Computed values

Within DFT-r2SCAN, Mg4Ag2Zn2Ga [#2] is found to have a real part of the relative permittivity at 633 nm of -26 and an optical dielectric constant (imaginary part, 633 nm) of 27.
Within r2SCAN+rVV10, RbK3Na2Bi2 [P3m1] is found to have a closest Na–Bi contact distance of 3.30 Å, a K–K nearest-neighbor distance of 3.68 Å, a closest K–Bi contact distance of 3.70 Å and a closest Rb–K contact distance of 3.72 Å.
Bi6NbO12 [#148] was studied in DFT-r2SCAN, where its C11 equals 118 GPa, its C12 equals 63.1 GPa, its C13 equals 40.7 GPa, its C33 equals 165 GPa, its C44 equals 29.9 GPa and its C14 equals 12.2 GPa.
Measurements on Sb2Se3 (Pnma) find a bulk modulus of 30 GPa (powder, pressure-volume equation of state). Measurements on Sb2Se3 (orthorhombic, Pnma) find a density of 5.81 g/cm³. Within r2SCAN+rVV10, antimony selenide (Sb2Se3) [#14] is found to have a shear elastic modulus of 14.0 GPa, an elastic modulus of 33.9 GPa, a negative ratio of transverse to axial strain of 0.21, a crystallographic density D_x of 5.57 g/cm3, a bulk modulus B of 16.7 GPa and an elastic anisotropy index Aᵁ of 1.7.
Within DFT-HSE06, BaV10O15 [#64] is found to have a calculated smallest direct gap of 1.87 eV.
Ni2CrSnO6 [#146] was studied in r2SCAN+U, where its bulk modulus B_0 equals 206 GPa.
Within DFT-r2SCAN, Mo2Rh9Cu [P4/mmm] is found to have a real part of the relative permittivity at 633 nm of -26 and an optical dielectric constant (imaginary part, 633 nm) of 57.
Pd5Au [#12] was studied in DFT-r2SCAN, where its log-log slope of magnetic moment versus volume equals 0.58 and its bulk modulus B equals 178 GPa.
Ba4LaIr3O12 [#12] was studied in DFT-r2SCAN, where its electron band mass equals 3.50 m₀.
CaC2-III [C2/m] was studied in DFT-r2SCAN, where its Bader partial charge averaged over Ca sites equals 1.57 e and its Bader partial charge averaged over C sites equals -0.79 e.
NpPuN3 [C2/m] was studied in DFT-r2SCAN, where its per-atom electron population of the occupied Pu(5f) states equals 5.0, its mean energy of the filled plutonium 5f states measured from the Fermi level equals -1.69 eV, its per-atom electron population of the occupied N(2p) states equals 3.6 and its mean energy of the filled nitrogen 2p states measured from the Fermi level equals -3.25 eV.
Ta4Cr9 [#166] was studied in DFT-r2SCAN, where its Cr–Cr nearest-neighbor distance equals 2.32 Å and its closest Ta–Cr contact distance equals 2.77 Å.